According to LAK on r²SCAN geometries, a Zn atom (bonded to 4 O; 3.07 Å from the defect) at an O vacancy holding one H (charge -1; as H on metal; the missing O was bonded to 2 In, 1 Ga and 1 Zn; nearest metals Zn at 1.6 Å, Ga at 2.2 Å, In at 2.4 Å, Ga at 3.1 Å and In at 3.3 Å) in am-InGaZnO4 (remark: such values missed their lab check; a learned potential made the glass; metals trap two of the electrons, and in HSE06 such forms are almost never as stable as charge +1; the sign means little, as η is near 1) has a ⁶⁷Zn NQCC (C_Q) of -20.2 MHz.

At the LC-ωPBE-D3(BJ)/SMD//B3LYP-D4 level, Ge–Si oxidation by H2O2(aq) in SiGe modeled as the Ge(SiH3)(OH)2-SiH3 cluster (1 further explicit water, etchant at 1 mol/L, multistep oxidation) (remark: this method missed its lab check; ωB97M-V's barriers for Ge and SiGe are far above those from measured etch rates) shows a free energy of activation ΔG_act (25 °C, max. rise from reactants or any prior minimum) of 120.5 kJ mol⁻¹ and a log10 of the pseudo-first-order Eyring rate constant per bond in s⁻¹ at 25 °C and 1 mol/L etchant of -8.3.

According to r²SCAN+rVV10, a free-standing (10-11) film of 4 cation layers cut from hexagonal (P-3m1) La2O3 (indexed on a 3.9 × 3.9 × 6.1 Å cell, bare) (remark: not checked against measurements) has a surface stress along the 3.93 Å cell edge (tensile positive) of -3.55 N/m, a τ_⊥ (surface stress normal to the 3.93 Å cell edge, tension positive) of 1.02 N/m and a shear surface stress along the 3.93 Å cell edge (absolute value) of 0.01 N/m.

According to r²SCAN+rVV10, the etch step (*Ge)2(*SiH)GeH + F2(g) → (*Ge)2GeHF + *SiHF (F2 breaking the Ge-Si dimer bond) on Si0.5Ge0.5(100)(2×1) with one H per dimer atom (1.22 nm² cell) (remark: not checked against measurements; one random arrangement of the alloy) has an energy change from the separated reactants to the product of -7.13 eV and a reaction energy from the separated reactants to the product, at the best site found of -7.21 eV.

According to RPBE ΔSCF on r²SCAN+rVV10 geometries, an O atom (bonded to C and Hf; one of 4 alike) of gaseous tetraethoxohafnium (Hf(OEt)4) (isolated molecule) (remark: its lab check passed, but lacked some of these elements) has an O 1s binding energy (referenced to the vacuum level, calibrated to one measured line) of 536.44 eV and an O 1s CLS relative to O coordinated to 2 H in an isolated H2O molecule of -3.46 eV.

According to r2SCAN meta-GGA, D022 VNi3 has a lattice parameter a of 3.489 Å and a c-axis lattice parameter of 7.1316 Å. Experimentally, it has a = 3.522, c = 7.184 Å (diffraction).

According to optB88-vdW//r²SCAN+rVV10, the reaction [C5H7O2]* + Hf(NMe2)4 → NMe2* + [C5H7O2]Hf(NMe2)3* (Hf(NMe2)4 = tetrakis(dimethylamido)hafnium) at a full inhibitor layer of acetylacetone (enol) (bound by Hacac → C5H7O2* + ½ H2; 2.7 per nm²), less one molecule per cell, on bare Co(0001) (1.47 nm² cell) (remark: not checked against measurements; from a constrained structure, not a true saddle) has an E_TS relative to the separated reactants of -0.31 eV and an activation energy from the adsorbed state of 0.41 eV.

At the HSE06 hybrid DFT level, interstitial H in amorphous In-Ga-Zn oxide (In:Ga:Zn = 3:1:1) (168-atom sample no. 2, Fermi level at the conduction band minimum, against ½H2) (remark: a learned potential made the glass; not checked against measurements) shows a formation energy of the energetically most favourable site, charge +1 of -1.35 eV and a formation energy E_f at the most favorable site for charge -1, with the -1 state restricted to the hydride of 1.01 eV.

At the r²SCAN on HSE06 geometries level, Fe_Si in silicon (charge +1, spin 3/2, about Cs symmetry, nucleus: Si with 4 Si at 2.32 to 2.36 Å, 3.95 Å from the atom with the most spin, mean of 2 alike) (remark: not fully relaxed; another electronic state than HSE06's; may be spin-contaminated; sensitive to the k-mesh) shows a N↑ − N↓ in the atom's Voronoi cell of 0.025 electrons.

At the r2SCAN meta-GGA level, a Ga atom (neighbours O at 1.80, 1.87 and 1.92 Å; nearest metal Ga at 2.95 Å; 1.87 Å from the defect) with the most spin in its sphere at an O vacancy (charge +1; the missing O was bonded to 1 In, 1 Ga and 1 Zn; nearest metals Zn at 1.7 Å, Ga at 1.9 Å, In at 2.6 Å, Ga at 3.0 Å and Ga at 3.0 Å) in amorphous indium gallium zinc oxide with an atomic ratio of In:Ga:Zn = 1:3:2 (remark: not checked against measurements; a learned potential made the glass; this method's Ga and In couplings were 30 to 70% too small in two measured radicals; the isotropic part lacks core polarization; this form is never the stable one in HSE06) shows an isotropic ⁶⁹Ga hyperfine interaction A_iso of 1684 MHz, a principal ⁶⁹Ga hyperfine coupling constant of smallest magnitude of 1618 MHz, an intermediate-magnitude ⁶⁹Ga A-tensor principal component of 1621 MHz and a principal ⁶⁹Ga HFCC (largest in magnitude) of 1813 MHz.

At the HSE06 ΔSCF level, a Si atom (bonded to 4 O at 1.61 to 1.74 Å and 1 H at 1.62 Å; bonded to the added H; 0.5 Å into the amorphous SiO2 from the interface) at interstitial H (charge -1; 0.4 Å into the amorphous SiO2 from the interface) in a stack of o-phase Hf0.5Zr0.5O2(100) on an amorphous SiO2 layer (remark: atoms' shifts narrowly missed their lab check; one small model of the interface; the alloy is an ordered stand-in; the frozen core made Si's shifts 12% too large in test molecules) shows a XPS binding-energy shift of Si 2p from the same atom's defect-free value of -0.70 eV.

According to HSE06 hybrid DFT, a nearest-neighbor Si_Ga–O_i pair in beta-gallium oxide (charge 0, spin 1/2, on the Ga site with 4 O at a mean 1.84 Å, about C1 symmetry, nucleus: Ga with 6 O at 1.93 to 2.10 Å, 2.49 Å from the atom with the most spin) (remark: this charge is never the stable one; the isotropic part lacks core polarization) has an isotropic hyperfine parameter a(⁶⁹Ga) of -37.0 MHz and an axial hyperfine coupling constant b of ⁶⁹Ga (with A∥ = a + 2b) of -1.46 MHz.

According to optB88-vdW//rev-vdW-DF2, decomposition of adsorbed Al(CH3)2Cl2 to adsorbed Al(CH3)Cl2 and adsorbed CH3 on Al/Rh-terminated RhAl(110) (remark: the same calculation in rev-vdW-DF2 missed its lab check) has a forward activation barrier from the adsorbed reactant of 0.29 eV.

According to r2SCAN meta-GGA, an In dangling bond (backed by two P and one O) near the interface of HfO2 on In-terminated InP(001) (0.9 Å into the InP from interface 2, the lower cation-terminated (001) face of InP against HfO2, total charge +1, reaction: In-H + H on an anion → bare In + H2) (remark: one path at one site in one model; the start is hardly a minimum; not checked against measurements) has an energy of the reaction's starting state measured from an isolated uncharged dangling bond, H2 in vacuum and a hole at the InP valence-band top of -0.86 eV.

At the r2SCAN meta-GGA level, [1-100](11-22) STGB of hcp Ru (remark: not checked against measurements) shows an interfacial work of separation of 6.07 J m⁻².

At the PBEsol + Boltzmann transport with a constant relaxation time level, Pd5Pb3 (space group C2/c) (r2SCAN structure, axes c < b < a) (remark: the same calculation in r2SCAN missed its lab check on Hall coefficients for a constant mean free path) shows an ordinary Hall coefficient R_0 in the weak-field limit at 295 K, averaged over directions (negative for electron-like carriers) of -0.920 ×10⁻¹⁰ m³/C.

At the PBE0-D3(BJ)//ωB97X-D3(BJ) level, gaseous SiF4(NH3) (name: amminetetrafluorosilicon) (remark: not checked against measurements) shows an ionization energy without geometry relaxation of 12.68 eV and an adiabatic ionization potential (cation consists of loosely bound fragments) of 10.00 eV.

At the transition-state theory on rev-vdW-DF2//r²SCAN+rVV10 level, the reaction MoOCl4 → MoOCl3* + Cl* at a full inhibitor layer of trimethoxy(propyl)silane (bound by Si(nPr)(OMe)3 → SiC5H13O2* + CH2O* + ½ H2; 2.0 per nm²) on bare W(110) (1.48 nm² cell, gas at 10 Pa) (remark: not checked against measurements; each molecule is taken to wait as the bound ion; the adsorbed precursor is ionized, so this holds only at about one per cell; the inhibitors move aside, over an unknown barrier; with estimated vibrations) shows an Arrhenius activation energy for reaction from the adsorbed state (400 °C) of 0.54 eV, a base-10 logarithm of the unimolecular rate constant from the adsorbed state in s⁻¹ at 400 °C of 7.8 and a log10(forward TOF / s⁻¹) at 400 °C, without the back reaction of 4.1.

At the RPBE//r²SCAN+rVV10 level, bis(2,4-dimethylpentadienyl)ruthenium adsorbed on clean Mo(110) (1.12 nm² cell) (remark: not checked against measurements; the adsorbed molecule has a nearly broken bond) shows an adsorption energy of the intact molecule, negative when bound of -0.90 eV.

According to rev-vdW-DF2//r²SCAN+rVV10, the reaction N-H* + MoO2Cl2 → N-MoO2Cl* + HCl at a full inhibitor layer of butyltrihydroxysilane (bound by Si(nBu)(OH)3 + NH2* → SiC4H11O3* + NH3; 3.4 per nm²) on amorphous Si3N4 with 4.3 NH2 and 4.3 NH per nm² (1.16 nm² cell) (remark: not checked against measurements; its edge-sharing tetrahedra may be unusually reactive; one patch of a glass that a learned potential made; other bonds change too; the slab has a lower form) has a reaction energy from the separated reactants to the adsorbed products of 0.87 eV.

At the HSE06-D3//r²SCAN+rVV10 level, CHF3/OH:4H-SiC(0001), with each top-layer Si bonded to a single OH (coverage 1.02 per nm², intact) (remark: not checked against measurements; an idealized termination) shows an E_ads (negative for stable adsorption) of -0.20 eV.

According to r²SCAN-D4//ωB97X-D3(BJ), the gas-phase dissociative electron attachment e⁻ + BMe2(NMe2) → BMe(NMe2) + CH3⁻ (remark: not checked against measurements) has a 0 K thermochemical threshold energy of 4.10 eV.

According to DFT (PBEsol), indium phosphide (space group F-43m) (under a constant hydrostatic pressure of 4 GPa, in tension along [100], other stresses relaxed, stress and strain counted from the hydrostatic state) (remark: not checked against measurements; in r2SCAN an instability sets in before the peak) has an ideal tensile strength (ITS, first local maximum in true stress) of 19.6 GPa and an engineering tensile strain at peak stress of 30 %.

At the ωB97M-V//ωB97X-D3(BJ) level, gaseous Rh(CNMe) (name: (methyl isocyanide)rhodium) shows a spin multiplicity of the ground state of 2.